According to GGA-PBEsol, Mg4Pd3Cu (space group C2/m, No. 12) has a volume of 15.5 Å³/atom.

At the PET-OMat-S (machine-learned potential) level, SrAu2Sn2 (space group P4/nmm, No. 129) shows a volume of 26.0 Å³/atom.

According to MACE-MPA-0 (machine-learned potential), Rb4AlIn3Bi4H4 (space group P3m1, No. 156) has a volume of 31.3 Å³/atom.

At the r²SCAN+D3(BJ) level, ZrSnSe4 (space group P21/m) shows a volume of 26.1 Å³/atom.

According to r²SCAN, ScInSe2 (space group R3m, No. 160) has a volume of 25.6 Å³/atom.

At the MACE-MPA-0 (machine-learned potential) level, Ta3NbV2N3 (space group P1, No. 1) shows a volume of 12.7 Å³/atom.

At the GGA-PBEsol level, WSe3O12 (space group C2, No. 5) shows a volume of 9.8 Å³/atom.

At the HSE level, BaBi2O6 (space group Fddd, No. 70) shows a volume of 17.2 Å³/atom.

According to r²SCAN, Sr2InNbO6 (space group P21/c, No. 14) has a volume of 13.4 Å³/atom. Measurements on it find a volume of 13.36 Å³/atom (diffraction).

At the GGA-PBEsol level, FeSb2 (space group Pnnm) shows a volume of 19.3 Å³/atom. Experimentally, it has a volume of 20.32 Å³/atom (diffraction).

At the GGA-PBEsol level, Ir3Te2 (space group R32, No. 155) shows a volume of 19.7 Å³/atom.

According to MACE-MPA-0 (machine-learned potential), Co3Pd (space group I4/mmm, No. 139) has a volume of 12.2 Å³/atom.

According to MACE-MPA-0 (machine-learned potential), In2AlAs3 (space group P-3m1, No. 164) has a volume of 21.8 Å³/atom.

According to MACE-MPA-0 (machine-learned potential), TiVS3 (space group P21/m, No. 11) has a volume of 16.6 Å³/atom.

At the r²SCAN level, Lu2Hf4C3N3 (space group P2/m, No. 10) shows a volume of 12.6 Å³/atom.

At the r²SCAN level, fergusonite GdNbO4 shows a volume of 12.7 Å³/atom.